With r²SCAN, we obtain for MgGeTeO₆ in P3̄1c a net magnetization of 0.0 μB per atom.
Calculations on LaPd₂Ga intermetallic in Pna2₁ with r²SCAN yield a G-modulus of 27 GPa and a Young's modulus of 74 GPa.
Calculations on post-perovskite calcium iridate with r²SCAN yield an elongation of the equilibrium crystal shape of 1.12, a flatness of the Wulff construction of 1.1, an average surface energy γ_avg of the Wulff particle of 1.384 J m⁻² and an energy of formation of a 5 nm nanocrystal of -1.767 eV/atom.
Calculations on the iron cobalt boride FeCoB in Fmmm with r²SCAN yield a bulk modulus K of 264 GPa.
Calculations on Ba8Ca7CdMo8F56 in P1 with r2SCAN+U yield a formation enthalpy of -3.6 eV/atom.
With r²SCAN, we obtain for the (11-3) surface of Ca2Pd2Sb in C2/c a work function φ of 3.6 eV.
Calculations on Er2Si2O7 in C2/m with HSE (remark: 4f levels left out) yield a calculated smallest direct band-gap energy E_g,dir of 6.59 eV.
Calculations on GdAg3Br6 in C2 with r2SCAN+rVV10 yield a cell volume per atom of 28 Å³ per atom.
With r2SCAN+D4, we obtain for BiSbS3 in Pnma an interlayer sliding barrier of 7.21 meV Å⁻².
With r2SCAN+rVV10, we obtain for Ag7Cd6 in R-3m an elongation of the equilibrium crystal shape of 1.04, a flatness of the Wulff construction of 1, an average surface energy γ_avg of the Wulff particle of 1.01 J m⁻², an energy of formation of a 5 nm nanocrystal of 0.144 eV/atom and a Wulff shape sphericity Ψ of 0.98.
Calculations on Y₄GeSe₃ in I4/mmm with GGA-PBEsol yield a bulk modulus K of 82 GPa.
Calculations on Cd₂Si₂As₃P (101) in C2 with r2SCAN+rVV10 yield an ionization potential (IP) of 5.4 eV.
With r2SCANh, we obtain for InAg₃La₁₂Ge₄S₂₈ in P3 (spin-paired calculation) a cell volume per atom of 23 Å³ per atom.
Calculations on In₂TeSe (0001) in P3̄m1 (slab: large) with the study of adsorption in HSE06+D4 (starting from r2SCAN+rVV10's structures) yield a ΔE_ads(CO) at the HSE06-D4 level of -0.04 eV.
With r2SCAN+U, we obtain for the lanthanum cobalt oxide La₂CoO₄ in P4₂/ncm a formation enthalpy of -3.0 eV/atom.
With HSEsol, we obtain for the barium zinc oxide BaZn₂O₃ in Cmc2₁ a calculated E_gap of 3.5 eV.
With r²SCAN, we obtain for a (100) slab of magnesium rhodium arsenide Mg₃Rh₄As in I4/mmm a work function φ of 4.3 eV.
With GGA-PBEsol, we obtain for a dilute W solute in CsCl-type RuSi in Pm-3m a ΔH_sol(W) of 0.72 eV, an enthalpy of dissolution per W atom at saturation of 0.80 eV and a change in supercell volume due to one W atom of 2.4 Å3.
Calculations on monoclinic hafnium(IV) oxide with r²SCAN yield an elongation of the equilibrium crystal shape of 1.05, a flatness of the Wulff construction of 1.12, a percentage of total facet area from the dominant form in the equilibrium morphology of 48 %, an average surface energy γ_avg of the Wulff particle of 1.40 J m⁻², an energy of formation of a 5 nm nanocrystal of -3.666 eV/atom and a Wulff shape sphericity Ψ of 0.893.
With r²SCAN, we obtain for the holmium cobalt germanide HoCoGe in Pnma (remark: 4f moments left out) a net magnetization of 0.0 μB per atom. Experiment gives it a saturation moment per atom of 2.833 μB (polycrystal, 5 K, SQUID magnetization at 5 T).
Calculations on a neutral S vacancy in KSbS2 in C2/c with r²SCAN yield a net moment change per monovacancy (ΔM_vac) of 0.00 μ_B.
With r2SCAN+rVV10, we obtain for the (010) surface of HgZn2Te3 in Cc an ionization potential (IP) of 5.3 eV.
With r2SCAN+U+rVV10, we obtain for tephroite (dimanganese silicate) a cell volume per atom of 12 Å³ per atom. Experimentally, it has a volume of 11.62 Å³/atom (diffraction).
Calculations on a neutral vacant O site (Va(O)) in cubic double perovskite AlSr₂SbO₆ with r²SCAN yield a net moment change per monovacancy (ΔM_vac) of 0.00 μ_B.
With r²SCAN, we obtain for Ti₂IrGa₃ intermetallic in P6₃/mmc a G-modulus of 64 GPa and a Young's modulus of 167 GPa.
Calculations on L10 CdPt (101) with r²SCAN yield a surface energy γ of 1.2 J m⁻².
Calculations on the magnesium zinc tin oxide MgZnSnO₄ in Imma with r²SCAN yield an O vacancy formation energy E_vac at the surface of 2.88 eV.
With r²SCAN, we obtain for Ti₄₇AgIn₁₆ intermetallic in Cm (remark: the magnetic order is undecided) a net magnetization of 0.0 μB per atom.
Calculations on B3 beryllium telluride with r2SCAN+rVV10 yield a calculated E_gap of 2.3 eV. In experiments on it, the band gap is 2.8 eV.
With r2SCAN+rVV10, we obtain for the magnesium zinc sulfide MgZn₄S₅ in P3m1 a net magnetization of 0.0 μB per atom.
With r²SCAN, we obtain for VCa₁₆Si₇O₃₂ in P1 a formation enthalpy of -3.3 eV/atom.
Calculations on the hafnium aluminum nitride Hf₃AlN in Cmcm (face: (0 1 0), rich: Al) with r²SCAN yield a γ_(010) (most stable termination, Al-rich limit) of 2.11 J m⁻².